NaGe3P3 (Pmc21): theory against experiment

Volume
- calculated, vdW-DF2: 24.87 Å³/atom
- calculated, revTPSS: 22.65 Å³/atom
- calculated, revPBE+D3: 21.15 Å³/atom
- calculated, DFT (LDA): 21.35 Å³/atom
- calculated, DFT (r2SCAN): 22.78 Å³/atom
- calculated, BEEF-vdW: 23.49 Å³/atom
- calculated, rev-vdW-DF2: 22.61 Å³/atom
- calculated, r2SCAN+D4: 22.34 Å³/atom
- calculated, SCAN: 22.55 Å³/atom
- calculated, PBE0: 22.85 Å³/atom
- calculated, DFT (PBE): 23.46 Å³/atom
- calculated, hybrid DFT (HSE06): 22.88 Å³/atom
- calculated, DFT (PBEsol): 22.26 Å³/atom
- calculated, r2SCAN+D3: 22.08 Å³/atom
- measured: 22.51 Å³/atom (93 K, diffraction)

Band gap
- calculated, r2SCANh, on the r2SCAN structure: 1.86 eV
- calculated, HSE06@PBE: 1.63 eV
- calculated, DFT (r2SCAN): 1.39 eV
- calculated, DD-r2SCANH with spin-orbit coupling: 1.94 eV
- calculated, PBE0: 2.50 eV
- calculated, DFT (LDA): 0.91 eV
- calculated, DFT (PBE): 1.13 eV
- calculated, QSGW with the vertex, on the r2SCAN structure: 2.10 eV
- calculated, DFT (PBEsol): 1.00 eV
- calculated, PBEsol-1/2, on the r2SCAN structure: 1.47 eV
- calculated, HLE17, on the r2SCAN structure: 1.67 eV
- calculated, mTASK, on the r2SCAN structure: 2.08 eV
- calculated, vdW-DF3-opt2: 1.01 eV
- calculated, evGW0, on the r2SCAN structure: 2.10 eV
- measured: 2.06 eV (optical gap, at an unstated temperature, by diffuse reflectance)